{"compound": "ordered In0.125Ga0.375Al0.5As", "space_group": "R3m, rhombohedral", "method": "LDA", "calculated smallest direct gap [eV]": 0.362}
{"compound": "AlNaTe2", "space_group": "P-3m1, trigonal", "method": "GGA-PBEsol", "lowest optical phonon at the zone centre (negative if imaginary) [cm⁻¹]": 85.46, "mean lattice thermal conductivity at 300 K [W/(m K)]": 2.366, "lattice thermal conductivity across the c axis at 300 K [W/(m K)]": 2.899, "lattice thermal conductivity along the c axis at 300 K [W/(m K)]": 1.301, "mean lattice thermal conductivity at 300 K with a single isotope of each element [W/(m K)]": 2.399}
{"compound": "rhombohedral perovskite potassium niobate", "system": "+0.8% biaxial strain in the (11-20) plane", "method": "r²SCAN", "calculated smallest direct gap [eV]": 3.686}
{"compound": "cinnabar mercury telluride", "system": "+1.2% shear strain between [11-20] and [0001]", "method": "MACE-MPA-0 (machine-learned potential)", "remark": "without LO-TO splitting", "top optical phonon [cm-1]": 166, "experiment": "HgTe (zinc blende, F-43m): highest zone-centre phonon = 116 cm⁻¹ (film, 1.5 K, resonant Raman scattering)"}
{"compound": "Sb2Se2S", "space_group": "C2/m, monoclinic", "method": "PET-OMAD-S+D3(BJ) (machine-learned potential)", "volume [Å³/atom]": 24.0}
{"compound": "In3NiLa", "space_group": "I-4m2, tetragonal", "method": "r²SCAN", "energy of formation [eV/atom]": -0.33}
{"compound": "SnSr2I6", "space_group": "C2/m, monoclinic", "system": "+1.5% biaxial strain in the (001) plane", "method": "HSE06+D3(BJ)", "lowest optical phonon at the zone centre (negative if imaginary) [cm⁻¹]": 16.95}
{"compound": "Ga2AlBSb4", "space_group": "R3m", "method": "PET-MAD-S 1.6 (machine-learned potential)", "elastic constant C44 [GPa]": 32.39, "Poisson's ratio (Hill average)": 0.245, "Vickers hardness (empirical estimate) [GPa]": 5.287, "longitudinal speed of sound in a polycrystal [km/s]": 4.438, "transverse speed of sound in a polycrystal [km/s]": 2.579, "elastic Debye temperature [K]": 286.9}
{"compound": "ordered Cd0.75Zn0.25Te", "space_group": "Pmm2, orthorhombic", "method": "r²SCAN", "volume [Å³/atom]": 33.5}
{"compound": "Sr2PdH4", "space_group": "I4/mmm", "method": "r²SCAN", "volume [Å³/atom]": 15.0}
{"compound": "Ti6PtAu", "space_group": "Pm-3", "method": "r²SCAN", "density [g/cm³]": 8.744, "mean distance to the nearest neighbour [Å]": 2.574, "lattice constant a [Å]": 5.053, "mean distance from the Au site to its 12 nearest neighbours [Å]": 2.833}
{"compound": "Sc4SSe5", "space_group": "C2/m", "method": "HSE", "volume [Å³/atom]": 23.8}
{"compound": "AlMn5", "space_group": "P4/mmm, tetragonal", "method": "r²SCAN", "remark": "doubtful", "density of states within about 0.2 eV of the Fermi level [states/eV per atom]": 0.454, "spin polarisation near the Fermi level [%]": 63.77, "largest spin moment on one atom [μB]": 3.720}
{"compound": "SnZrSe2Te2", "space_group": "C2/m, monoclinic", "method": "r2SCAN+D3(BJ)", "density of states within about 0.4 eV of the Fermi level [states/eV per atom]": 0.175, "highest zone-centre vibration of the computed cell [cm⁻¹]": 244.2}
{"compound": "NiRhRu2", "space_group": "P2/m, monoclinic", "method": "GGA-PBEsol", "volume [Å³/atom]": 12.8}
{"compound": "Pd2B", "space_group": "Pnnm, orthorhombic", "system": "-1.2% biaxial strain in the (100) plane", "method": "HSE", "calculated band gap [eV]": 0.00}
{"compound": "PbBaSr2S4", "space_group": "P2/m, monoclinic", "method": "r²SCAN", "lowest optical phonon at the zone centre (negative if imaginary) [cm⁻¹]": 29.81, "mean electronic relative permittivity": 5.366, "long-wavelength refractive index (mean over directions)": 2.316}
{"compound": "LuYGe2O7", "space_group": "C2, monoclinic", "method": "r2SCAN+D3(BJ)", "remark": "doubtful: the cells may differ in a second way, such as a distortion that only some of them made, so their differences needn't come from the stated change", "static permittivity": 10.3}
{"compound": "RuPt2AuAl2", "space_group": "P-4m2", "method": "mBEEF", "volume [Å³/atom]": 17.1}
{"compound": "Au5Mo", "space_group": "C2/m, monoclinic", "method": "PET-OMat-S (machine-learned potential)", "highest zone-centre vibration of the computed cell [cm⁻¹]": 170.8}
{"compound": "Rh2Zn", "space_group": "Fd-3m, cubic", "method": "HSE", "calculated band gap [eV]": 0.00}
{"compound": "Ir2WTiY", "space_group": "I-4m2, tetragonal", "method": "GGA-PBEsol", "volume [Å³/atom]": 19.0}
{"compound": "BaSe", "space_group": "P63/mmc", "method": "GGA-PBEsol", "energy of formation [eV/atom]": -2.02, "experiment": "BaSe (Fm-3m): formation enthalpy = -378.7 kJ/mol (single crystal, 298.15 K, re-evaluated early data, solution calorimetry)"}
{"compound": "tantalum monosulfide", "space_group": "P-6m2, hexagonal", "method": "r2SCAN-L", "volume [Å³/atom]": 15.5}
{"compound": "gadolinium pyrosilicate", "space_group": "C2/m, monoclinic", "method": "MACE-MPA-0 (machine-learned potential)", "remark": "without LO-TO splitting", "top optical phonon [cm-1]": 1020}
{"compound": "Al6PAs5", "space_group": "C222, orthorhombic", "system": "-0.75% biaxial strain in the (001) plane", "method": "GGA-PBEsol", "calculated smallest direct gap [eV]": 1.339}
{"compound": "ZnCaGe", "space_group": "P6_3/mmc, hexagonal", "method": "r²SCAN", "volume [Å³/atom]": 21.6}
{"compound": "Al3Ru2", "space_group": "P-3m1, trigonal", "method": "PET-MAD-S 1.6 (machine-learned potential)", "volume [Å³/atom]": 15.3}
{"compound": "GaPt2Ag4Ge", "space_group": "P-6m2, hexagonal", "system": "on the lattice of Mg4Pt2GaGe", "method": "r2SCAN-L", "density of states within about 0.2 eV of the Fermi level [states/eV per atom]": 0.416}
{"compound": "stannite copper cadmium tin sulfide", "space_group": "I-42m, tetragonal", "system": "at 1.5 GPa", "method": "revPBE0", "calculated band gap [eV]": 1.95, "experiment": "Cu2CdSnS4 (I-42m) at ambient pressure: band gap = 1.38 eV"}
{"compound": "AlSCl", "space_group": "P3m1, trigonal", "system": "+1.5% uniaxial strain along [1-100]", "method": "rVV10", "energy relative to the unstrained cell [meV/atom]": 1.291, "uniaxial stress, positive in tension [GPa]": 1.174}
{"compound": "ordered W0.5Mo0.5Ge0.5Si1.5", "space_group": "P4/mmm, tetragonal", "method": "HSE", "energy of formation [eV/atom]": -0.35}